| formula | symmetry | system | functional | remark | result | experiment |
|---|---|---|---|---|---|---|
| Mg2ZnGe | Cmcm | - | PBE | - | density 4.030 g/cm³; avg. NN distance rNN 2.647 Å; a 8.543 Å; b-axis length 6.528 Å; c lattice constant 5.515 Å; mean distance between the magnesium site and the 13 closest atoms 3.139 Å | - |
| TiReSe4 | P-6m2 | at 2 GPa | rev-vdW-DF2 | - | a 3.393 Å; c lattice constant 12.13 Å; density 7.551 g/cm³; avg. NN distance rNN 2.536 Å; mean distance between the selenium site and the 3 closest atoms 2.536 Å | - |
| Si3CSn2 | #156 | - | rev-vdW-DF2 | - | V/N 21.1 A^3/atom | - |
| Li8PbO6 | #148 | ε_[0001] = -0.8%, uniaxial | PBEsol | - | V/N 9.2 A^3/atom | unstrained Li8PbO6 (R-3): volume 9.24 Å³/atom (diffraction) |
| GeSi3 | #115 | +3.6% (100) biaxial strain, out-of-plane dimension fixed | PET-OMAD-S (machine-learned potential) | without LO-TO splitting | top zone-centre optical mode 452 cm⁻¹ | Si0.75Ge0.25 (diamond-type random alloy, Fd-3m): highest zone-centre phonon 502 cm⁻¹ (film, 300 K, Raman scattering) |
| defect chalcopyrite HgGa2Te4 | - | - | HSE06@PBE | - | calculated band gap 1.38 eV | - |
| TiMoSi4 | F222 | +1% uniaxial strain along [100] | PBEsol | - | V/N 13.6 A^3/atom | - |
| Ni4GeSi3 | #146 | - | SevenNet-0 (machine-learned potential) | - | B0 173 GPa | - |
| α-Ti | - | - | r2SCAN | - | DOS within ~0.2 eV of EF 0.898 states/eV per atom; mean magnitude of the group velocity on the Fermi surface 3.168 10⁵ m/s | - |
| Cu2InAlO4 | #166 | ε_[0001] = +3%, uniaxial | PBEsol | - | a 3.028 Å; c lattice constant 35.60 Å; density 5.867 g/cm³; avg. NN distance rNN 1.923 Å; shortest center-to-vertex distance in the Cu coordination polyhedron 1.872 Å; maximum first-shell bond length around copper 1.883 Å | - |
| Fe3GaO6 | #146 | - | PET-OMat-S (machine-learned potential) | - | V/N 10.5 A^3/atom | - |
| SnZrS2Se2 | - | 2D sheet | LDA | - | calculated band gap 0.00 eV | - |
| HfZrO4 | #115 | ε_[110] = +2%, uniaxial | PBE | - | V/N 11.5 A^3/atom | - |
| WS2 | - | 2D sheet, +1% in-plane biaxial strain | GFN1-xTB (tight binding) | - | strain-induced change in total energy 2.538 meV/atom; mean normal membrane stress (tension positive) 1.340 N/m | - |
| shandite-type Ni3Sn2S2 | #166 | biaxial ε∥ = +3%, (11-20) plane | PBEsol | - | (11-20) out-of-plane strain -2.583 % | - |
| FeCo | #221 | in the unit cell of FePd | PBE | - | magnetic moment per atom 2.38 μB/atom | unstrained FeCo (Pm-3m): saturation moment per atom 2.4 μB (nearly complete atomic order) |
| TiWCN | #160 | 3 GPa | MS2 | - | DOS within ~0.2 eV of EF 0.318 states/eV per atom; mean magnitude of the group velocity on the Fermi surface 6.604 10⁵ m/s | - |
| perovskite KTaO3 | - | - | PBE | - | B0 187 GPa | bulk modulus 230 GPa |
| Ga3B2P3Sb2 | R3m | at 4 GPa | PBE | - | V/N 19.1 A^3/atom | - |
| InGa3Te4 | #156 | - | PET-MAD-S 1.6+D3(BJ) (machine-learned potential) | - | polycrystalline shear modulus in the Voigt-Reuss-Hill approximation 15.61 GPa; Young's modulus (Voigt–Reuss–Hill average) 38.80 GPa; elastic stiffness coefficient c11 69.31 GPa; elastic stiffness coefficient c12 19.99 GPa; elastic stiffness coefficient c13 9.55 GPa; elastic stiffness coefficient c33 30.76 GPa | - |
| In3GaN4 | #6 | biaxial ε∥ = +1%, (010) plane | PBEsol | - | a 8.250 Å; b-axis length 3.408 Å; c lattice constant 8.294 Å; density 6.712 g/cm³; avg. NN distance rNN 2.070 Å; shortest center-to-vertex distance in the N coordination polyhedron 1.947 Å | - |
| NbZrSi2O8 | #38 | 1.5 GPa | PBEsol | - | V/N 10.7 A^3/atom | - |
| CsLiTe2 | #194 | - | PBEsol | - | V/N 38.9 A^3/atom | - |
| Zn3STe2 | #139 | - | PBEsol | - | DOS within ~0.2 eV of EF 0.260 states/eV per atom | - |